| crystal | symmetry | case | method | remark | volume per atom [Å3/atom] | measured |
|---|---|---|---|---|---|---|
| Sc2Rh4Zn2B | I4/mmm | - | GGA-PBEsol | - | 13.9 | - |
| orthorhombic Ca₂TaO₃ | Immm, no. 71 | under 12 GPa | r2SCAN meta-GGA | - | 11.5 | - |
| monoclinic ordered Zr₀.₅Ti₀.₅Ag₄ | C2/m, no. 12 | - | PET-MAD-S 1.6 (machine-learned potential) | - | 17.7 | - |
| tetragonal SiO₂ | I4₁/amd, no. 141 | - | non-SCC DFTB (tight binding) | - | 19.0 | SiO2 (P3221): volume 13.03 Å³/atom (diffraction) |
| orthorhombic CTe₂ | Pnma, no. 62 | - | HSE06+D3 | - | 38.2 | - |
| Y2Zn17 | R-3m | +2.4% biaxial strain in the (0001) plane | GGA-PBEsol | - | 15.7 | unstrained Y2Zn17 (R-3m): volume 16.07 Å³/atom (diffraction) |
| orthorhombic Mn₄Pt₂LiCu | C222, no. 21 | - | SevenNet-l3i5 (machine-learned potential) | - | 13.4 | - |
| tetragonal Fe₄AlSi₃ | P4/mmm, no. 123 | -2.4% (100) biaxial strain | LAK | - | 10.3 | - |
| orthorhombic ordered ZnSn₀.₅Ge₀.₅N₂ | Pmn2₁, no. 31 | +0.75% (010) biaxial strain | r2SCAN meta-GGA | - | 12.5 | - |
| CuAl8 | I4/mmm | +1% biaxial strain in the (001) plane | HSEsol | - | 15.7 | - |
| tetragonal BaSr₂Ti₃O₉ | P4/mmm, no. 123 | - | PET-OMAD-S (machine-learned potential) | - | 12.0 | - |
| rhombohedral CaTlInPbI₆ | R3, no. 146 | - | r2SCAN meta-GGA | - | 45.3 | - |
| orthorhombic ordered CrTa₀.₅Nb₀.₅C₂ | Cmmm, no. 65 | - | GGA-PBEsol | - | 10.0 | - |
| tetragonal CaTiO₃ | I4/mcm, no. 140 | -1.5% uniaxial deformation along [001] | PET-OMat-S (machine-learned potential) | - | 11.4 | unstrained CaTiO3 (I4/mcm): volume 11.76 Å³/atom (298 K, diffraction) |
| orthorhombic Cr₅PtPdNi₃ | Amm2, no. 38 | - | PET-OMat-S (machine-learned potential) | - | 12.0 | - |
| W4Ru5Ag | C2/m | - | r2SCAN meta-GGA | - | 14.7 | - |
| orthorhombic RuAuNi₄Si₆ | Pmm2, no. 25 | - | SevenNet-l3i5 (machine-learned potential) | - | 12.6 | - |
| orthorhombic MnFe₂PtCo₂ | Cmmm, no. 65 | - | GGA-PBEsol | - | 12.2 | - |
| monoclinic ordered Hf₀.₅Zr₀.₅SnS₄ | C2/m, no. 12 | +1.2% (001) biaxial strain | SevenNet-l3i5 (machine-learned potential) | - | 24.7 | - |
| orthorhombic Mn₄VPtC₂ | Immm, no. 71 | - | MACE-MPA-0 (machine-learned potential) | doubtful: it relaxed to a cell whose proportions differ from the given one's by over 8% | 10.5 | - |
| orthorhombic Co₂NiAgAl₄ | Pmm2, no. 25 | - | GGA-PBEsol | - | 12.5 | - |
| hexagonal ZnTe | P6₃mc, no. 186 | -1% (0001) biaxial strain | PET-OMat-S (machine-learned potential) | - | 29.1 | unstrained ZnTe (F-43m): volume 28.08 Å³/atom (diffraction) |
| VSi4 | Im-3m | - | DFT-LDA | - | 15.4 | - |
| tetragonal Ti₄Mn₃Pd | P4/mmm, no. 123 | -0.8% uniaxial deformation along [110] | r2SCAN meta-GGA | doubtful | 14.0 | - |
| rhombohedral Ti₂Te₃ | R3̄, no. 148 | +3% (101̄0) biaxial strain | GGA-PBEsol | - | 24.8 | - |
| tetragonal CO₂ | P4₂/mnm, no. 136 | under 3 GPa | HSE06+D3 | - | 12.3 | CO2 (Pa-3) at ambient pressure: volume 14.82 Å³/atom (150 K, diffraction) |
| orthorhombic La₃TaS₇ | Cmcm, no. 63 | +2% (001) biaxial strain | GGA-PBEsol | - | 23.5 | - |
| HfMn2Ni9 | I4/mmm | I4/mmm order with 67% unlike pairs | r2SCAN meta-GGA | - | 11.7 | - |
| rhombohedral SnS₂ | R3̄m, no. 166 | under 2 GPa | SevenNet-l3i5+D3(BJ) (machine-learned potential) | - | 21.6 | - |
| trigonal InGa₂B₃As₆ | P3m1, no. 156 | - | r2SCAN meta-GGA | - | 18.9 | - |
| trigonal W₂TiSiC₄ | P3m1, no. 156 | - | r2SCAN meta-GGA | - | 12.2 | - |
| CSe2 | R-3m | - | rVV10 | - | 28.9 | - |